Computed values

At the DFT-PBEsol level, ordered Rb₀.₅Li₀.₅S (P3m1) (remark: without LO-TO splitting) shows a highest zone-center phonon of 472 cm-1. According to PET-MAD-S 1.6 (machine-learned potential), CsW₂N₆ (Fd3̄m) (remark: without LO-TO splitting) has a highest zone-center phonon of 804 cm-1. According to DFT-PBE, ordered Hf₀.₅Zr₀.₅O₂ (I4̄m2) (remark: without LO-TO splitting) has a highest zone-center phonon of 617 cm-1. According to PET-OMAD-S (machine-learned potential), MgCu2-type LuAl₂ (remark: without LO-TO splitting) has a highest zone-center phonon of 418 cm-1. According to SevenNet-l3i5 (machine-learned potential), Cu3Si4O12 (Im-3) (remark: without LO-TO splitting) has a highest zone-center phonon of 780 cm-1. At the DFT (r2SCAN) level, ScCu2GaO4 (P-3m1) (-3% biaxial strain in the (0001) plane) (remark: without LO-TO splitting) shows a highest zone-center phonon of 763 cm-1. According to MACE-MPA-0 (machine-learned potential), Au8In3Bi (P-6m2) (remark: without LO-TO splitting) has a highest zone-center phonon of 143 cm-1. At the PET-OMAD-S (machine-learned potential) level, Na₃PAs₂I₂ (Fmm2) (remark: without LO-TO splitting) shows a highest zone-center phonon of 627 cm-1. As measured, unstrained SrTiO3 (cubic perovskite, Pm-3m) has a highest zone-centre phonon of 546.1 cm⁻¹ (single crystal, 300 K, FTIR reflectivity). At the DFT-PBE level, cubic SrTiO3 (Pm-3m) (+2% biaxial strain in the (001) plane) (remark: without LO-TO splitting) shows a highest zone-center phonon of 507 cm-1. According to DFT (r2SCAN), Ca2Sc2CAs2 (P-6m2) (+1.2% uniaxial strain along [0001]) (remark: without LO-TO splitting) has a highest zone-center phonon of 383 cm-1. According to SevenNet-l3i5 (machine-learned potential), Co15Al4 (P4/mmm) (remark: without LO-TO splitting) has a highest zone-center phonon of 325 cm-1. At the DFT-PBEsol level, SrZn₂Ag (P4/mmm) (remark: without LO-TO splitting) shows a highest zone-center phonon of 160 cm-1. According to PW91, CuPt-ordered InP₀.₅As₀.₅ (+1.5% isotropic strain within the (0001) plane) (remark: without LO-TO splitting) has a highest zone-center phonon of 288 cm-1. According to GFN1-xTB (tight binding), wurtzite aluminum phosphide (remark: without LO-TO splitting) has a highest zone-center phonon of 372 cm-1. At the PBE+D3(BJ) level, MoSTe (R3m) (+3.6% isotropic strain within the (0001) plane) (remark: without LO-TO splitting) shows a highest zone-center phonon of 395 cm-1. At the PET-OMat-S (machine-learned potential) level, TaRuRhAl (P4mm) (remark: without LO-TO splitting) shows a highest zone-center phonon of 330 cm-1. According to PET-OMAD-S (machine-learned potential), Sn₂ZnSe₃ (P3̄m1) (remark: without LO-TO splitting) has a highest zone-center phonon of 167 cm-1. At the DFT-PBEsol level, CdZn5Se6 (P3m1) (remark: without LO-TO splitting) shows a highest zone-center phonon of 242 cm-1. In the lab, InN (F-43m) shows a highest zone-centre phonon of 457 cm⁻¹ (film, Raman scattering). According to PET-OMat-S (machine-learned potential), indium nitride (InN) (-1% isotropic strain within the (101̄0) plane) (remark: without LO-TO splitting) has a highest zone-center phonon of 548 cm-1. According to PET-OMAD-S (machine-learned potential), ordered Ta₀.₅Nb₀.₅P (Imm2) (remark: without LO-TO splitting) has a highest zone-center phonon of 381 cm-1. At the CHGNet 0.3.0 (machine-learned potential) level, a two-dimensional (2D) nanosheet of tungsten ditelluride (WTe₂) (isotropic in-plane strain of -0.8%) (remark: without LO-TO splitting) shows a highest zone-center phonon of 199 cm-1. As measured, unstrained Ge (Fd-3m) has a highest zone-centre phonon of 301 cm⁻¹ (Raman spectroscopy). According to PET-OMAD-S (machine-learned potential), 4H-germanium (+2% (0001) biaxial strain, out-of-plane dimension fixed) (remark: without LO-TO splitting) has a highest zone-center phonon of 272 cm-1. At the MACE-MPA-0 (machine-learned potential) level, NaBiO₂ (C2/m) (remark: without LO-TO splitting) shows a highest zone-center phonon of 497 cm-1. According to MACE-MPA-0 (machine-learned potential), PbSrSn2O6 (Fm-3m) (remark: without LO-TO splitting) has a highest zone-center phonon of 737 cm-1. According to DFT-PBE, CsRbGeI₆ (F4̄3m) (remark: without LO-TO splitting) has a highest zone-center phonon of 155 cm-1. According to PET-MAD-S 1.6+D3(BJ) (machine-learned potential), AgCuBr₂ (P4̄m2) (in the unit cell of AgCuCl₂) (remark: without LO-TO splitting) has a highest zone-center phonon of 218 cm-1. At the DFT-PBEsol level, K₃ClBr₂ (P6̄m2) (remark: without LO-TO splitting) shows a highest zone-center phonon of 173 cm-1. According to PET-OMat-S (machine-learned potential), tungsten tetraboride (WB₄) (Immm) (in the unit cell of CrB₄) (remark: without LO-TO splitting) has a highest zone-center phonon of 1086 cm-1. At the DFT (r2SCAN) level, a two-dimensional (2D) nanosheet of molybdenum ditelluride (MoTe₂) (remark: without LO-TO splitting) shows a highest zone-center phonon of 293 cm-1. According to SevenNet-l3i5 (machine-learned potential), CoAg₂NiAl₄ (I4mm) (remark: without LO-TO splitting) has a highest zone-center phonon of 300 cm-1. According to DFT-PBEsol, CuPt-ordered GaP₀.₅As₀.₅ (-1% isotropic strain within the (0001) plane) (remark: without LO-TO splitting) has a highest zone-center phonon of 353 cm-1. In the lab, NiSi (Pnma) shows a highest zone-centre phonon of 398 cm⁻¹ (film, Raman scattering at room temperature). At the DFT-PBE level, NiSi (Pmmn) (remark: without LO-TO splitting) shows a highest zone-center phonon of 400 cm-1.